{"compound": "CsLiPtSe3 (cesium lithium platinum selenide)", "space_group": "P21/m", "system": "gap: HSE06, wavelength: 589, thickness: 500", "method": "an independent-particle absorption spectrum with spin-orbit coupling (PBE, with HSE06's shift)", "calculated SOC-included offset of the absorption edge above E_g [eV]": 0.31, "variation of the optical absorption onset with polarisation (SOC included) [eV]": 0.27, "linear absorption coefficient at a wavelength of 589 nm including spin-orbit effects [per μm]": 10.23, "upper limit of solar power conversion efficiency (PCE) for a 500 nm film with SOC included [%]": 22.9, "n(589 nm) with SOC": 3.80, "birefringence Δn at 589 nm including spin-orbit coupling": 0.901}
{"compound": "NaErTe2 (sodium erbium telluride)", "space_group": "R-3m", "method": "optB86b-vdW", "formation energy from the elements [eV/atom]": -1.32}
{"compound": "rock-salt ScP", "space_group": "Fm-3m", "method": "the RPA on formation and cohesion (on PBE's orbitals)", "compound formation energy from RPA total energies [eV/atom]": -1.61, "RPA atomization energy per atom [eV/atom]": 5.13, "measured": "formation enthalpy = -343 kJ/mol, or -1.78 eV/atom (298 K, Knudsen effusion at 1767-2209 K), cohesive energy = 1062 kJ/mol (heats of formation)"}
{"compound": "LiMnPO4", "space_group": "Cmcm", "system": "double counting: following, kelvin: 600", "method": "PBEsol+DMFT at 600 K, paramagnetic", "paramagnetic bandgap E_g calculated with DMFT [eV]": 5.4, "largest long-lived local moment along one axis in paramagnetic DMFT [μB]": 4.9, "largest instantaneous local magnetic moment along one axis from DMFT [μB]": 4.88}
{"compound": "TlAuO (thallium gold oxide)", "space_group": "Fmmm", "method": "rev-vdW-DF2", "magnetization M [Bohr magnetons per atom]": 0.00}
{"compound": "intermetallic LaAuAl", "space_group": "Imm2", "method": "r²SCAN", "average volume per atom [Å3/atom]": 23.7}
{"compound": "Bi2CdSe4 (bismuth cadmium selenide)", "space_group": "R-3m", "method": "r²SCAN+rVV10", "magnetization M [Bohr magnetons per atom]": 0.00}
{"compound": "intermetallic URuGa", "space_group": "P-62m", "method": "r²SCAN", "formation energy from the elements [eV/atom]": -0.46}
{"compound": "Lu2Se3", "space_group": "P21/m", "method": "r²SCAN+rVV10", "mass density [g cm⁻³]": 7.96, "energy relative to competing phases [meV/atom]": 44, "cohesive energy of the solid [eV/atom]": 5.51}
{"compound": "SrAu2O2 (strontium gold oxide)", "space_group": "I41/amd", "method": "GGA-PBE", "average volume per atom [Å3/atom]": 18.2}
{"compound": "Cr2VMoO8 (chromium vanadium molybdenum oxide)", "space_group": "P1", "method": "r²SCAN+U", "average volume per atom [Å3/atom]": 11.8}
{"compound": "Th2ZrH6", "space_group": "I4/mmm", "method": "r²SCAN+rVV10", "magnetization M [Bohr magnetons per atom]": 0.00}
{"compound": "intermetallic Fe3Ni", "space_group": "Fm-3m", "method": "r²SCAN", "average volume per atom [Å3/atom]": 11.6}
{"compound": "Na2LaIO6", "space_group": "P21", "method": "GGA-PBE", "mass density [g cm⁻³]": 4.86, "energy relative to competing phases [meV/atom]": -71, "cohesive energy of the solid [eV/atom]": 4.30}
{"compound": "CuNiO2 (copper nickel oxide)", "space_group": "P3121", "method": "r²SCAN", "calculated minimum direct band gap [eV]": 0.89}
{"compound": "Sr3Co2O5Cl2", "space_group": "Ccce", "method": "r²SCAN+U+rVV10", "average volume per atom [Å3/atom]": 15.2, "measured": "Sr3Co2O5Cl2 (I4/mmm): volume = 15.06 Å³/atom (diffraction)"}
{"compound": "ErRh2Si (erbium rhodium silicide)", "space_group": "Cmcm", "system": "NM calculation", "method": "GGA-PBE", "formation energy from the elements [eV/atom]": -1.02}
{"compound": "Rb2HfO3 (rubidium hafnium oxide)", "space_group": "Cmcm", "method": "HSE", "calculated minimum direct band gap [eV]": 5.19}
{"compound": "Ce3Ni2Si2N3", "space_group": "I4/mmm", "method": "r²SCAN", "mass density [g cm⁻³]": 7.07, "energy relative to competing phases [meV/atom]": 4, "cohesive energy of the solid [eV/atom]": 5.80, "N(E_F) [per eV per atom]": 0.72}
{"compound": "intermetallic Ti6Pd2Cd", "space_group": "I4/mmm", "method": "r²SCAN", "average volume per atom [Å3/atom]": 16.7}
{"compound": "intermetallic Pd2PtCu", "space_group": "P42/mmc", "method": "r²SCAN", "formation energy from the elements [eV/atom]": -0.07}
{"compound": "LaOI", "space_group": "R-3m", "method": "r²SCAN+rVV10", "K_0 [GPa]": 34}
{"compound": "intermetallic NiPt5Cu", "space_group": "Amm2", "method": "r²SCAN", "formation energy from the elements [eV/atom]": -0.09}
{"compound": "CaPbCdCl6", "space_group": "P-6", "method": "DD-RSH-CAM with spin-orbit coupling", "calculated energy by which the lowest direct gap exceeds the band gap with the DD-RSH-CAM functional [eV]": 0.07}